Calculated properties

[DFT-r2SCAN] InGaS2 (indium gallium sulfide) [P4/mmm, no. 123]: bulk modulus K = 69 GPa
[DFT-PBE] intermetallic CoCuGa3 [P3m1, no. 156]: average volume per atom = 15 A^3/atom
[mBJ] HfSn3S8 (hafnium tin sulfide) [R-3m, no. 166], uniaxial strain ∥ [1-100]: -1.5%: directionally averaged hole effective mass (harmonic mean) = 1.173 m_e
[PET-OMat-S (machine-learned potential)] InGaN2 (indium gallium nitride) [R3m, no. 160]: average volume per atom = 14 A^3/atom
[HSE06@PBE] SnSiO4 [I4_1md, no. 109]: theoretical VBM–CBM gap = 4.3 eV
[DFT (LDA)] In2SSe2 [P-3m1, no. 164], +1% biaxial strain parallel to (0001): average volume per atom = 24 A^3/atom
[DFT-PBEsol] Li2NaPb [Fm-3m]: average volume per atom = 21 A^3/atom
[PET-OMAD-S (machine-learned potential)] TaNbGe (tantalum niobium germanide) [P3m1, no. 156]: average volume per atom = 18 A^3/atom
[MACE-MPA-0 (machine-learned potential)] LiNbO2 (lithium niobium oxide) [P6_3/mmc, no. 194]: average volume per atom = 10 A^3/atom [expt.: volume = 9.66 Å³/atom (diffraction)]
[PET-OMAD-S (machine-learned potential)] intermetallic Mo2RuCuAl8 [Pmm2, no. 25], -1% biaxial strain parallel to (001): average volume per atom = 17 A^3/atom
[DFT-PBE] BiSc2N3 (bismuth scandium nitride) [Immm, no. 71]: directionally averaged hole effective mass (harmonic mean) = 0.213 m_e, Voigt–Reuss–Hill shear modulus = 98.72 GPa, Young's modulus E in the Hill approximation = 246.4 GPa
[DFT-PBEsol] GaAlO3 (gallium aluminum oxide) [R-3, no. 148]: elastic stiffness constant C33 = 398.3 GPa, elastic stiffness constant C44 = 99.51 GPa
[DFT-r2SCAN] Pd2Ir2GeSi [P-6m2, no. 187]: average volume per atom = 14 A^3/atom
[DFT-r2SCAN] A15 Mo3Ga [Pm-3n, no. 223], uniaxial strain ∥ [001]: -1.5%: calculated density = 9.914 g/cm^3, average distance from each atom to its closest neighbor = 2.530 Å, d_min(Mo–first shell) = 2.434 Å, longest Mo–X distance (X = first-shell neighbor) = 3.029 Å, mean transverse strain ε_trans = 0.364 %
[RPBE] NaSH [Pbcm, no. 57]: average volume per atom = 19 A^3/atom
[PBEsol+U] PbGeO4 [Cmmm, no. 65]: theoretical VBM–CBM gap = 0.0 eV
[MACE-MPA-0 (machine-learned potential)] NaO [P63/mmc]: average volume per atom = 18 A^3/atom [expt.: NaO (P-62m): volume = 12.40 Å³/atom (diffraction)]
[DFT-r2SCAN] cubic PdSe2, (110) plane strained biaxially by +1.5%, remaining dimensions unchanged: mean density of states in a window of roughly ±0.4 eV centred on E_F = 0.576 states/eV per atom, strain-induced change in total energy = 5.278 meV per atom, average in-plane normal stress (+ tensile, − compressive) = 2.712 GPa
[DFT (LDA)] GeSe, 2D form: cell parameter a = 3.717 Å, lattice parameter b = 10.09 Å, average distance from each atom to its closest neighbor = 2.535 Å, height difference Δz between the highest and lowest atoms = 2.884 Å, d_min(Se–first shell) = 2.535 Å, longest Se–X distance (X = first-shell neighbor) = 2.588 Å
[DFT-PBE] TaSiC2 [P6_3mc, no. 186]: elastic stiffness constant C33 = 337.9 GPa, elastic stiffness constant C44 = 71.56 GPa
[PBE+D3(BJ)] Re2SSe3 [P-3m1, no. 164]: lowest optical-branch frequency at the BZ center (negative for an imaginary mode) = 17.20 1/cm
[HSE03] ScSbSeTe2, 2D form: theoretical minimum direct band gap = 1.243 eV
[PBE0@PBE] Ga2Al4As3Sb3 [Cm, no. 8], shear strain of +4.5% between the [100] and [010] directions: theoretical VBM–CBM gap = 1.5 eV
[MACE-MPA-0 (machine-learned potential)] MgZn5O6 (magnesium zinc oxide) [Cm, no. 8]: lowest optical-branch frequency at the BZ center (negative for an imaginary mode) = 79.31 1/cm
[HSEsol] cubic CaTiO3 [Pm-3m, no. 221], -1% biaxial strain parallel to (001): theoretical minimum direct band gap = 3.827 eV [expt.: unstrained CaTiO3 (orthorhombic perovskite, Pnma): smallest direct gap = 3.5 eV (Gamma-Gamma, approximate)]
[DFT-r2SCAN] hcp Ag [P63/mmc] (remark: without LO-TO splitting): highest Γ-point phonon frequency = 161 1/cm
[MACE-MPA-0 (machine-learned potential)] ScBN2 [R3m, no. 160]: elastic stiffness constant C11 = 36.12 GPa, elastic stiffness constant C12 = 296.9 GPa, elastic stiffness constant C13 = 149.9 GPa, elastic stiffness constant C33 = 416.4 GPa, elastic stiffness constant C44 = -140.9 GPa
[DFT-r2SCAN] face-centered cubic Pt: mean density of states in a window of roughly ±0.2 eV centred on E_F = 1.749 states/eV per atom, ⟨v_F⟩ = 4.361 10⁵ m/s, Voigt–Reuss–Hill shear modulus = 51.74 GPa, Young's modulus E in the Hill approximation = 146.0 GPa, elastic stiffness constant C11 = 331.5 GPa, elastic stiffness constant C12 = 243.6 GPa [expt.: shear modulus = 61 GPa (polycrystal, 291 K, pure, cast), Young's modulus = 165 GPa (298 K), C11 = 348.7 GPa (single crystal, 300 K, inelastic X-ray scattering), C12 = 250.7 GPa (fcc, 298 K)]
[MS2] InAl2GaPAs3 [Pm]: average volume per atom = 23 A^3/atom
[MACE-MPA-0 (machine-learned potential)] Bi3Sb (bismuth antimonide) [Cm, no. 8], uniaxial strain ∥ [100]: +2.25%: average volume per atom = 36 A^3/atom
[HSE06@PBE] CsBiO2 (cesium bismuth oxide) [P4mm, no. 99]: theoretical minimum direct band gap = 2.861 eV
[DFT-PBEsol] Ga3AlAs4 [P3m1], +1% biaxial strain in the (0001) plane: cell parameter a = 4.051 Å, c = 26.29 Å, calculated density = 4.761 g/cm^3, average distance from each atom to its closest neighbor = 2.473 Å, d_min(Al–first shell) = 2.471 Å, longest Al–X distance (X = first-shell neighbor) = 2.474 Å